Simulation summary

| crystal | space group | case | expt. | method | remark | result |
|---|---|---|---|---|---|---|
| rhombohedral GaInPSb | R3m, no. 160 | - | - | DFT-r2SCAN | - | volume 27.3 Å³ per atom |
| monoclinic CaCdO₆Sr₄ | C2/m, no. 12 | - | - | DFT (LDA) | - | electron effective mass m* 0.38 m_e |
| hexagonal ordered Mg₀.₇₅Hg₀.₂₅O | P6̄m2, no. 187 | - | - | DFT-r2SCAN | - | formation energy -2.14 eV atom⁻¹ |
| orthorhombic MgSSb | Pmn2₁, no. 31 | - | - | DFT-r2SCAN | - | DOS near E_F (about ±0.2 eV) 0.266 states/eV per atom; direction-averaged ω_p 3.690 eV; ρ_0λ averaged over transport directions 27.08 10⁻¹⁶ Ω m² |
| B2 CoGa | - | (111) plane strained biaxially by +1% | unstrained CoGa (Pm-3m): volume 11.98 Å³/atom (diffraction) | r2SCAN-L | - | volume 11.8 Å³ per atom |
| CaZrN2 | R-3m | +1% biaxial strain in the (0001) plane | - | DFT-HSE06 | - | theoretical minimum direct band gap 2.173 eV |
| GaAl3N4 | R3m | +1% biaxial strain in the (0001) plane | Al0.75Ga0.25N (alloy, wurtzite, P63mc): band gap 5.25 eV (film, 300 K, deep-UV photoluminescence) | GW (G0W0 from PBE) | - | theoretical bandgap 4.12 eV |
| Pb2O3 | R-3 | - | Pb2O3 (P21/c): volume 15.28 Å³/atom (diffraction) | DFT-r2SCAN | doubtful: it relaxed to a cell whose proportions differ from the given one's by over 8% | volume 17.8 Å³ per atom |
| HfIr2 | Cmmm | - | - | r2SCAN+rVV10 | - | formation energy -0.92 eV atom⁻¹ |
| rhombohedral Ir₂Nb₃V₃ | R32, no. 155 | - | - | WC | - | volume 15.1 Å³ per atom |
| tetragonal BaInPdSn₂ | I4mm, no. 107 | - | - | DFT-r2SCAN | - | ρ_0λ along c 22.53 10⁻¹⁶ Ω m² |
| monoclinic As₂Te₃ | - | (001) plane strained biaxially by -1% | unstrained As2Te3 (C2/m): volume 28.45 Å³/atom (diffraction) | SCAN+rVV10 | - | volume 28.2 Å³ per atom |
| rhombohedral HfO₆SnZn₂ | R3, no. 146 | - | - | DFT-HSE06 | - | theoretical bandgap 4.26 eV |
| La2Pt2IBr | C2/m | - | - | DFT (LDA) | doubtful | orientationally averaged effective hole mass (harmonic average) 0.776 m_e |
| tetragonal AlCu₆Rh | P4/mmm, no. 123 | - | - | DFT-HSE06 | doubtful: it includes the strain energy of another functional's geometry | formation energy -0.11 eV atom⁻¹ |
| ZnBeAsH | P3m1 | - | - | DFT-HSE06 | - | theoretical bandgap 0.00 eV |
| rhombohedral GeIn₂O₆Zn | R3, no. 146 | - | - | DFT-PBEsol | - | volume 11.2 Å³ per atom |
| Ti4Ag3Hg | I4/mmm | - | - | DFT-r2SCAN | without LO-TO splitting | ω_max(Γ) 259 cm^-1 |
| cubic ordered Mg₀.₇₅Zn₀.₂₅O | Pm3̄m, no. 221 | 10 GPa | - | DFT (LDA) | - | theoretical minimum direct band gap 4.119 eV |
| tetragonal In₄SbSn | P4mm, no. 99 | - | - | MACE-MPA-0 (machine-learned potential) | - | C11 36.78 GPa; C12 29.87 GPa; C13 26.77 GPa; C33 45.92 GPa; C44 -1.19 GPa |
| Ge8S3Se4Te | R3m | - | - | PBE0 | - | theoretical minimum direct band gap 1.507 eV |
| trigonal C₆Si₅Ti | P3m1, no. 156 | - | - | DFT (LDA) | - | formation energy -0.20 eV atom⁻¹ |
| orthorhombic CuSi | Immm, no. 71 | - | - | MACE-MPA-0 (machine-learned potential) | without LO-TO splitting | ω_max(Γ) 391 cm^-1 |
| MoNAs | Cmc21 | - | - | DFT-PBEsol | - | DOS near E_F (about ±0.2 eV) 0.338 states/eV per atom; Voigt–Reuss–Hill shear modulus 124.3 GPa; Hill-averaged Young's modulus 315.6 GPa; VRH Poisson's ratio 0.270; isotropic aggregate V_P 6.881 km s⁻¹; transverse elastic wave velocity in the polycrystal 3.862 km s⁻¹ |
| monoclinic Ga₃InP₃Sb | Pm, no. 6 | - | - | BEEF-vdW | - | bulk modulus B_0 58 GPa |
| Co3Si | Fm-3m | - | Co3Si (phase not stated): band gap 0 eV (metallic, no gap) | DFT-r2SCAN | - | theoretical bandgap 0.00 eV |
| TiNiCuAl | F-43m | - | - | r2SCAN+rVV10 | - | volume 12.8 Å³ per atom |
| tetragonal AgAlTa₂ | I4/mmm, no. 139 | - | - | DFT-r2SCAN | - | formation energy 0.03 eV atom⁻¹ |
| trigonal C₆HfSi₂Ti₃ | P3m1, no. 156 | (0001) plane strained biaxially by -1.5% | - | r2SCAN-L | - | volume 12.4 Å³ per atom |
| Pd2InF8 | C2/m | +0.5% uniaxial strain along [010] | - | rMS-RPBEl | - | DOS near E_F (about ±0.4 eV) 0.219 states/eV per atom |
| orthorhombic Sb₃Sc₄Se | Cmmm, no. 65 | - | - | DFT-HSE06 | without LO-TO splitting | ω_max(Γ) 258 cm^-1 |
| LuCoIn5 | P4/mmm | - | - | vdW-DF-C09 | - | DOS near E_F (about ±0.2 eV) 0.367 states/eV per atom |